Calculated properties

Calculations on a (112)-oriented surface of HfZrTi2P2 (I4mm) with r2SCAN yield a surface energy per unit area of 1.93 J/m^2.

Calculations on NaAgO (I4/mmm) with HSE06 yield an average volume per atom of 17.4 Å^3/atom. Measurements on it find a volume of 17.43 Å³/atom (diffraction).

With r2SCAN, we obtain for a (101)-oriented surface of CaMnO3 (Pnma) (remark: may be polar) a surface energy per unit area of 1.44 J/m^2.

Calculations on Tc12Fe17 (I-43m) with r2SCAN yield a maximum on-site magnetic moment of 3.40 μB, a spontaneous magnetization of 1.03 T, a magnitude of the spin polarisation P at the Fermi energy of 29 % and a ferromagnetic stabilization energy relative to the lowest competing magnetic order of -16 meV per magnetic atom.